{"formula": "WZrRuN3", "sg": "P-6", "case": "on the lattice of TaZrRuN3", "xc": "vdW-DF-C09", "mean density of states in a window of roughly ±0.2 eV centred on EF [states/eV per atom]": 0.728}
{"formula": "tetragonal Mn3Cu3ZnAl5", "sg": "P4mm, no. 99", "xc": "PBEsol", "mean density of states in a window of roughly ±0.4 eV centred on EF [states/eV per atom]": 0.448, "spin polarisation near the Fermi level [%]": -20.82, "largest local spin magnetic moment μ_spin [μB]": 2.298}
{"formula": "rocksalt MgS", "case": "+5.4% [001]/[110] shear strain", "xc": "r2SCAN", "electron effective mass m* [m₀]": 0.36}
{"formula": "Cu2Cd5", "sg": "P63/mmc", "xc": "r2SCAN", "mean density of states in a window of roughly ±0.4 eV centred on EF [states/eV per atom]": 0.243}
{"formula": "Ca2MnNiO6", "sg": "P4/mmm", "xc": "PBEsol", "mean density of states in a window of roughly ±0.2 eV centred on EF [states/eV per atom]": 0.678, "spin polarisation near the Fermi level [%]": 56.79, "largest local spin magnetic moment μ_spin [μB]": 2.195}
{"formula": "tetragonal Sn4ZnSe5", "sg": "I4/mmm, no. 139", "xc": "MACE-MPA-0 (machine-learned potential)", "remark": "without LO-TO splitting", "highest Γ-point phonon frequency [cm⁻¹]": 214}
{"formula": "MgHfZr2", "sg": "Pmm2", "xc": "PET-MAD-S 1.6 (machine-learned potential)", "lowest zone-center optical phonon frequency (negative if imaginary) [cm⁻¹]": 54.73}
{"formula": "hexagonal CsAlSiO4", "sg": "P63, no. 173", "xc": "PBE", "mean atomic volume [A^3/atom]": 16.7, "measured": "CsAlSiO4 (Pna21): volume 16.22 Å³/atom (diffraction)"}
{"formula": "rhombohedral Ta4Nb3C7", "sg": "R-3m, no. 166", "case": "(0001) biaxial strain, ε = +1%", "xc": "PBE", "lattice strain perpendicular to the (0001) planes [%]": -0.695}
{"formula": "monoclinic ordered Ge0.8125Si0.1875", "sg": "Cm, no. 8", "case": "uniaxial strain ∥ [010]: -1%", "xc": "GFN1-xTB (tight binding)", "calculated band gap Eg [eV]": 0.16}
{"formula": "α-quartz SiO2", "sg": "P3221", "xc": "PBE+D3(BJ)", "remark": "doubtful: it includes the strain energy of another functional's geometry", "structural energy difference relative to the P1 form [meV atom⁻¹]": -74.28}
{"formula": "monoclinic ZrSnP2I2", "sg": "Pm, no. 6", "xc": "PBE+D3(BJ)", "mean atomic volume [A^3/atom]": 27.5}
{"formula": "cubic ordered Zr0.5Ti0.5", "sg": "Pm-3m, no. 221", "case": "at 10 GPa", "xc": "EAM (force field)", "mean atomic volume [A^3/atom]": 18.6}
{"formula": "Ba2FeNbO6", "sg": "P4/mmm", "case": "P4/mmm order with 67% unlike pairs", "xc": "WC", "mean atomic volume [A^3/atom]": 13.2}
{"formula": "monoclinic In2Ge2O7", "case": "(010) biaxial strain, ε = +1.2%", "xc": "mBJ", "calculated Eg^dir [eV]": 3.893, "measured": "unstrained In2Ge2O7 (C2/m): band gap 4.43 eV"}
{"formula": "tetragonal GeSi2", "sg": "I-4m2, no. 119", "case": "(001) biaxial strain, ε = -0.5%", "xc": "GFN1-xTB (tight binding)", "ΔE vs. the undeformed cell [meV atom⁻¹]": 0.438, "mean in-plane normal stress in the tension-positive convention [GPa]": -0.619}
{"formula": "cubic TiFeTe", "sg": "F-43m, no. 216", "xc": "PBE", "bulk elastic modulus [GPa]": 145}
{"formula": "hexagonal MoSeTe", "sg": "P-6m2, no. 187", "case": "+3.6% [11-20]/[1-100] shear strain", "xc": "optB88-vdW", "ΔE vs. the undeformed cell [meV atom⁻¹]": 5.103, "shear stress τ [GPa]": 1.861}
{"formula": "ScInAlN3", "sg": "P4mm", "xc": "PET-OMat-S (machine-learned potential)", "lowest zone-center optical phonon frequency (negative if imaginary) [cm⁻¹]": -202.8}
{"formula": "Bi3SbTe6", "case": "two-dimensional structure", "xc": "PBE", "CBM depth below vacuum [eV]": 4.54}
{"formula": "PtS2", "case": "two-dimensional structure", "xc": "PET-OMAD-S (machine-learned potential)", "remark": "without LO-TO splitting", "highest Γ-point phonon frequency [cm⁻¹]": 329}
{"formula": "B20 NiSi", "sg": "P213", "xc": "PET-MAD-S 1.6 (machine-learned potential)", "longitudinal acoustic velocity (polycrystalline average) [km s⁻¹]": 5.385, "vt (polycrystal) [km s⁻¹]": 1.648, "Debye characteristic temperature from elastic data [K]": 250.0, "measured": "NiSi (Pnma): Debye temperature 497 K (single crystal, calorimetric, T^3 term of the low-temperature specific heat)"}
{"formula": "hexagonal CaZrAg2Pb2", "sg": "P-62m, no. 189", "case": "at 2 GPa", "xc": "PBE", "ΔV/V0 [%]": -2.967}
{"formula": "monoclinic Ta2WCN2", "sg": "Pm, no. 6", "xc": "WC", "mean density of states in a window of roughly ±0.2 eV centred on EF [states/eV per atom]": 0.151}
{"formula": "hexagonal TiSSe", "sg": "P-6m2, no. 187", "case": "ordered, space group P-6m2, 0% unlike pairs", "xc": "PBE+D3(BJ)", "mean density of states in a window of roughly ±0.4 eV centred on EF [states/eV per atom]": 0.410}
{"formula": "cubic CdO", "sg": "Fm-3m, no. 225", "xc": "MACE-MPA-0 (machine-learned potential)", "G_VRH [GPa]": 42.13, "Hill Young's modulus EH [GPa]": 113.4, "elastic stiffness constant C11 [GPa]": 179.0, "elastic stiffness constant C12 [GPa]": 94.87, "elastic stiffness constant C44 [GPa]": 42.18, "VRH Poisson's ratio": 0.346}
{"formula": "monoclinic ordered Ta0.4Nb0.6As", "sg": "C2/m, no. 12", "xc": "PBEsol", "mean density of states in a window of roughly ±0.2 eV centred on EF [states/eV per atom]": 0.590}
{"formula": "CaCd2ZnO4", "sg": "Pm", "xc": "PBE+D4", "calculated band gap Eg [eV]": 0.73}
{"formula": "cubic TbAg2Ga", "sg": "Fm-3m, no. 225", "xc": "LAK", "mean density of states in a window of roughly ±0.2 eV centred on EF [states/eV per atom]": 0.295, "average band velocity magnitude at EF [10⁵ m/s]": 7.034, "spin polarisation near the Fermi level [%]": -12.34, "largest local spin magnetic moment μ_spin [μB]": 5.824}
{"formula": "trigonal FeCoPd", "sg": "P3m1, no. 156", "xc": "PBE", "mean atomic volume [A^3/atom]": 13.0}
{"formula": "hexagonal Ti4CdAlC2", "sg": "P-6m2, no. 187", "case": "(10-10) biaxial strain, ε = +0.8%", "xc": "PBEsol", "mean atomic volume [A^3/atom]": 14.3}
{"formula": "cubic K3ScF6", "sg": "Fm-3m, no. 225", "xc": "PBEsol", "electron effective mass m* [m₀]": 0.58}